Crystal  Symmetry  experiment  Method  Result
KNaBaSn  F-43m  -  r2SCAN meta-GGA  density ρ 3.702 g/cm³; average nearest-neighbor distance 3.592 Å; unit-cell parameter a 8.295 Å; avg. NN distance at the Ba site (8 neighbors) 3.592 Å
HfSiO4  F-43m  HfSiO4 (hafnon (zircon type), I41/amd): density = 6.97 g/cm³  HSE06 hybrid DFT  density ρ 3.289 g/cm³; average nearest-neighbor distance 1.669 Å; unit-cell parameter a 8.175 Å; avg. NN distance at the Hf site (4 neighbors) 1.922 Å
CaMgGe  Pnma  b = 4.42, c = 8.34 Å (on the paper's own axes)  r2SCAN meta-GGA  density ρ 3.284 g/cm³; average nearest-neighbor distance 2.861 Å; unit-cell parameter a 7.501 Å; length of lattice vector b 4.440 Å; lattice parameter c 8.320 Å; avg. NN distance at the Ge site (9 neighbors) 3.000 Å
Cu2As  Fm-3m  -  r2SCAN meta-GGA  density ρ 7.387 g/cm³; average nearest-neighbor distance 2.452 Å; unit-cell parameter a 5.663 Å; avg. NN distance at the Cu site (4 neighbors) 2.452 Å
CuRh2Pt  I4/mmm  -  r2SCAN meta-GGA  density ρ 14.16 g/cm³; average nearest-neighbor distance 2.678 Å; unit-cell parameter a 3.797 Å; lattice parameter c 7.555 Å; avg. NN distance at the Cu site (12 neighbors) 2.680 Å
Cu2Zn4AlSi  P-6m2  -  r2SCAN meta-GGA  density ρ 6.451 g/cm³; average nearest-neighbor distance 2.461 Å; unit-cell parameter a 4.119 Å; lattice parameter c 7.772 Å; avg. NN distance at the Cu site (11 neighbors) 2.601 Å
ZrSi2  I4/mmm  ZrSi2 (orthorhombic, Cmcm): density = 4.88 g/cm³ (theoretical density)  r2SCAN meta-GGA  density ρ 4.982 g/cm³; average nearest-neighbor distance 2.656 Å; unit-cell parameter a 3.267 Å; lattice parameter c 9.208 Å; shortest interatomic distance involving Zr 2.851 Å
TiLiB  Cmcm  -  r2SCAN meta-GGA  density ρ 2.715 g/cm³; average nearest-neighbor distance 2.275 Å; unit-cell parameter a 3.289 Å; length of lattice vector b 16.37 Å; lattice parameter c 2.982 Å; avg. NN distance at the Li site (10 neighbors) 2.908 Å
BaNa2Mg  Fm-3m  -  r2SCAN meta-GGA  density ρ 2.267 g/cm³; average nearest-neighbor distance 3.669 Å; unit-cell parameter a 8.472 Å; avg. NN distance at the Na site (8 neighbors) 3.669 Å
SrGeNb2O8  C2/m  -  r2SCAN meta-GGA  density ρ 4.375 g/cm³; average nearest-neighbor distance 1.899 Å; unit-cell parameter a 8.682 Å; length of lattice vector b 5.801 Å; lattice parameter c 7.147 Å; β (conventional cell) 91.41 °
MgNi2Al  Fm-3m  -  r2SCAN meta-GGA  density ρ 5.595 g/cm³; average nearest-neighbor distance 2.533 Å; unit-cell parameter a 5.851 Å; avg. NN distance at the Ni site (8 neighbors) 2.533 Å
HfW2SiC4  P3m1  -  r2SCAN meta-GGA  density ρ 9.933 g/cm³; average nearest-neighbor distance 1.999 Å; unit-cell parameter a 3.355 Å; lattice parameter c 10.67 Å; avg. NN distance at the W site (4 neighbors) 2.026 Å